First-principles data

Crystal & Space group & Case & Functional & Remark & Result & lab value \\
\hline
Cu2GaAlO4 & P-3m1 & - & DFT-r2SCAN & - & theoretical bandgap energy 1.51 eV & CuAl0.5Ga0.5O2 (alloy, R-3m): band gap = 2.84 eV (optical absorption) \\
B1 LiBr & - & pressure: 1.5 GPa & DFT-PBE & - & average volume per atom 20.0 Å^3/atom & LiBr (Fm-3m) at ambient pressure: volume = 20.81 Å³/atom (diffraction) \\
molybdenum selenide (MoSe$_{2}$) & - & free-standing 2D crystal, biaxial strain ε$_{∥}$ = -1.5% & DFT-PBE & - & theoretical bandgap energy 0.00 eV & - \\
copper oxide (Cu$_{2}$O) & Pn$\bar{3}$m & +3% [111] uniaxial strain & DFT-HSE06 & - & theoretical bandgap energy 2.01 eV & unstrained Cu2O (Pn-3m): band gap = 2.2 eV (direct) \\
dyscrasite (Ag$_{3}$Sb) & Pmm2 & - & PW91 & - & theoretical bandgap energy 0.00 eV & Ag3Sb (phase not stated): band gap = 0 eV (metallic, no gap) \\
NaCl-type HgTe & - & - & DFT-PBE & - & mean density of states in a window of roughly ±0.2 eV centred on E$_{F}$ 0.619 states/eV per atom; average Fermi velocity 7.494 10⁵ m/s; Hill shear modulus 16.40 GPa; Hill Young's modulus E$_{H}$ 44.09 GPa; C11 75.16 GPa; C12 33.14 GPa & HgTe (F-43m): shear modulus = 14.7 GPa, Young's modulus = 39.4 GPa (290 K, Hill average from single-crystal stiffnesses) \\
WSSe & P-3m1 & - & PBE+D3(BJ) & - & length of lattice vector a 3.214 Å; c 12.46 Å; density ρ 8.788 g/cc; mean nearest-neighbor separation 2.452 Å & - \\
PdNi$_{3}$ intermetallic & Cmmm & +1% strain along the [001] axis, no transverse cell relaxation & DFT-PBE & - & total magnetic moment per atom 0.59 μB per atom & unstrained Ni0.75Pd0.25 (alloy, Fm-3m): saturation moment per atom = 0.59 μB \\
Mg5ZnO6 & Cmmm & - & DFT-PBEsol & without LO-TO splitting & highest Γ-point phonon frequency 562 cm^-1 & - \\
hafnium molybdenum titanium oxide (HfMoTi$_{2}$O$_{8}$) & Cmm2 & - & HSEsol & - & total magnetic moment per atom 0.17 μB per atom & - \\
vanadium selenide (VSe$_{2}$) & - & free-standing 2D crystal, lattice parameters set to TaSe$_{2}$ values & DFT-PBE & - & maximum atom-resolved spin moment 1.134 μ_B & - \\
BiSb$_{5}$Te$_{9}$ & Cm & - & SevenNet-l3i5+D3(BJ) (machine-learned potential) & - & average volume per atom 31.8 Å^3/atom & - \\
silver telluride (Ag$_{2}$Te) & Cmce & - & DFT-PBEsol & - & mean density of states in a window of roughly ±0.2 eV centred on E$_{F}$ 0.108 states/eV per atom; total-energy difference E − E_P21/c 61.78 meV per atom & - \\
SbVC$_{2}$ & P6$_{3}$mc & - & PET-OMat-S (machine-learned potential) & without LO-TO splitting & highest Γ-point phonon frequency 617 cm^-1 & - \\
tin silicide (SnSi$_{11}$) & Cm & (001) biaxial strain, ε = +1.5% & DFT-PBEsol & - & E$_{strained}$ − E$_{unstrained}$ 4.679 meV per atom; direction-averaged in-plane stress σ$_{ip}$ (positive for tension) 2.336 GPa & - \\
CdHgTe2 & P3m1 & at 1 GPa & DFT-HSE06 & - & theoretical bandgap energy 0.44 eV & - \\
Mo$_{2}$S$_{3}$Se & P3m1 & - & PBE+D3(BJ) & - & length of lattice vector a 3.179 Å; c 12.22 Å; density ρ 5.700 g/cc; mean nearest-neighbor separation 2.421 Å; shortest Mo–neighbor distance in the first coordination shell 2.397 Å; maximum first-shell bond length around molybdenum 2.517 Å & - \\
LaHg$_{2}$ intermetallic & P6/mmm & (0001) biaxial strain, ε$_{∥}$ = -3%, ε$_{⊥}$ = 0 & PET-OMat-S (machine-learned potential) & - & lowest zone-center optical phonon frequency (negative if imaginary) 38.10 cm^-1 & - \\
iron silver antimonide (Fe$_{3}$Ag$_{3}$Sb$_{2}$) & P4mm & - & MACE-MPA-0 (machine-learned potential) & - & Hill shear modulus 21.79 GPa; Hill Young's modulus E$_{H}$ 59.85 GPa; C11 124.0 GPa; C12 65.38 GPa; C13 60.58 GPa; C33 95.30 GPa & - \\
calcium tin titanium oxide (Ca$_{2}$SnTiO$_{6}$) & Pmm2 & - & DFT-r2SCAN & without LO-TO splitting & highest Γ-point phonon frequency 816 cm^-1 & - \\
magnesium copper chloride (Mg$_{3}$CuCl$_{8}$) & - & free-standing 2D crystal & DFT-PBE & - & vacuum work function 6.84 eV & - \\
strontium titanium tin oxide (Sr$_{2}$TiSnO$_{6}$) & Amm2 & - & LDA+U & - & hole effective mass (harmonic mean over directions) 1.158 m₀ & - \\
indium aluminum antimonide (InAl$_{2}$Sb$_{3}$) & Imm2 & - & GW (G₀W₀@PBEsol) & - & theoretical bandgap energy 1.18 eV & - \\
Mg3Si2GeN6 & P31m & - & DFT-r2SCAN & - & average volume per atom 11.2 Å^3/atom & - \\